CoBiS (cobalt bismuth sulfide) in Pmn2$_1$ (biaxial ε$_∥$ = +2.25%, (010) plane) was studied in rev-vdW-DF2, where its average DOS within approximately ±0.2 eV of the Fermi level equals 0.462 states/eV per atom, its E$_{strained}$ − E$_{unstrained}$ equals 9.319 meV atom⁻¹ and its half-trace of the in-plane stress tensor (compression negative) equals 3.655 GPa.
Within rSCAN, ZrVCSi in P-3m1 is found to have an average DOS within approximately ±0.2 eV of the Fermi level of 0.407 states/eV per atom.
Within r²SCAN, MoN (molybdenum mononitride) in P6$_3$/mmc (biaxial ε$_∥$ = +1.2%, (10$\bar{1}$0) plane) is found to have a mean atomic volume of 10.1 A^3/atom. In the lab, unstrained MoN (P63mc) shows a volume of 10.01 Å³/atom (diffraction).
Within HSE06, CaSnO$_3$ (calcium stannate) in R$\bar{3}$ (under uniaxial strain of -2% in the [11$\bar{2}$0] direction) is found to have a theoretical E$_g$ (direct) of 5.160 eV, an E$_{strained}$ − E$_{unstrained}$ of 2.915 meV atom⁻¹ and a σ (uniaxial, tension positive) of -3.417 GPa.
Sn$_2$Ga$_4$TeS in I$\bar{4}$ was studied in HSEsol+SOC, where its mean atomic volume equals 26.6 A^3/atom.
Within GGA-PBEsol, Ag$_2$CaSiTe$_4$ in I$\bar{4}$2m (remark: without LO-TO splitting) is found to have a highest optical phonon frequency at Γ of 344 cm^-1.
Within HSE06, the V-W compound VW$_2$ in I4/mmm (shear strain of +1.5% between the [001] and [110] directions) is found to have an average DOS within approximately ±0.2 eV of the Fermi level of 0.393 states/eV per atom, a ⟨v$_F$⟩ of 7.548 10⁵ m/s, an E$_{strained}$ − E$_{unstrained}$ of 0.788 meV atom⁻¹ and a τ of 1.190 GPa.
the Ni-Co-Pt compound NiCo$_2$Pt in P4/mmm was studied in r2SCAN+SOC, where its net magnetic moment μ equals 1.26 Bohr magnetons per atom.
LiAuH$_2$ (lithium gold hydride) in R$\bar{3}$m (under uniaxial strain of +1.5% in the [0001] direction) was studied in mBEEF, where its mean atomic volume equals 10.7 A^3/atom.
Within r²SCAN, GaAl$_2$N$_3$ (gallium aluminum nitride) in Imm2 (under 10 GPa) is found to have a frequency of the lowest Γ-point optical mode (negative values denote imaginary frequencies) of 220.6 cm^-1, a direction-averaged optical dielectric constant of 4.515 and a long-wavelength index of refraction (isotropic average) of 2.125. Experiment gives GaAl2N3 (alloy, P63mc) a refractive index of 2.211 (film, along c, prism coupling at 632.8 nm).
atokite (SnPd$_3$) (biaxial ε$_∥$ = +0.75%, (111) plane) was studied in r²SCAN, where its E$_{strained}$ − E$_{unstrained}$ equals 1.508 meV atom⁻¹ and its half-trace of the in-plane stress tensor (compression negative) equals 1.973 GPa.
YWN3 in Pm was studied in r²SCAN, where its formation energy per atom equals -1.18 eV/atom.
Ca2AlBiO6 in R3 was studied in r2SCAN+D3(BJ)-ATM, where its average electron effective mass equals 0.60 mₑ.
Hg4Mg3Se2Te5 in R3m was studied in r²SCAN, where its mean atomic volume equals 32.8 A^3/atom.
KLiMgTe$_2$ (potassium lithium magnesium telluride) in I$\bar{4}$m2 was studied in GGA-PBEsol, where its total (electronic + ionic) dielectric constant equals 11.7.
Within HSE06, the In-Sn-Pb compound In$_8$SnPb in C2/m is found to have an average DOS within approximately ±0.4 eV of the Fermi level of 0.419 states/eV per atom and a mixing energy relative to In$_4$Sn and In$_4$Pb in the C2/m structure of 0.831 meV atom⁻¹.
Within GGA-PBEsol, ZnHg$_2$CdTeS$_3$ in Amm2 is found to have a VRH shear modulus G of 17.86 GPa, an E$_{Hill}$ of 48.55 GPa, a largest normal-mode wavenumber at the simulation cell's Brillouin-zone center of 286.4 cm^-1, a mixing energy relative to CdHg$_2$ZnTe$_4$ and CdHg$_2$ZnS$_4$ in the Amm2 structure of 9.795 meV atom⁻¹, an isotropic Poisson ratio (VRH) of 0.359 and a longitudinal sound speed in the polycrystalline material of 3.543 km/s.
CuScSeTe in R$\bar{3}$m was studied in GGA-PBEsol, where its theoretical bandgap equals 0.53 eV.
Within WC, the Hf-Au-Cu-Zn compound HfAuCuZn in F$\bar{4}$3m is found to have an average DOS within approximately ±0.2 eV of the Fermi level of 0.348 states/eV per atom, a ⟨v$_F$⟩ of 5.964 10⁵ m/s and a C$_{12}$ of 156.2 GPa.
Within PBEsol+D3(BJ), Be$_2$CuGaSe$_4$ (beryllium copper gallium selenide) in I$\bar{4}$2m is found to have a mean atomic volume of 18.7 A^3/atom.
AgLaOSe in P4/nmm was studied in HSE06, where its theoretical bandgap equals 2.19 eV.
AlBAs$_2$ in P$\bar{4}$m2 (under uniaxial strain of -1.6% in the [001] direction) was studied in r²SCAN, where its theoretical bandgap equals 0.94 eV.
Within vdW-DF, Cd2Zn2Se3Te in C2 is found to have a theoretical E$_g$ (direct) of 0.621 eV.
TaNbN in P4/nmm was studied in PET-OMAD-S (machine-learned potential), where its C$_{44}$ equals 78.32 GPa, its isotropic Poisson ratio (VRH) equals 0.319, its longitudinal sound speed in the polycrystalline material equals 5.394 km/s, its polycrystalline transverse sound velocity equals 2.780 km/s and its elastic-constant Debye temperature T$_D$ equals 394.7 K.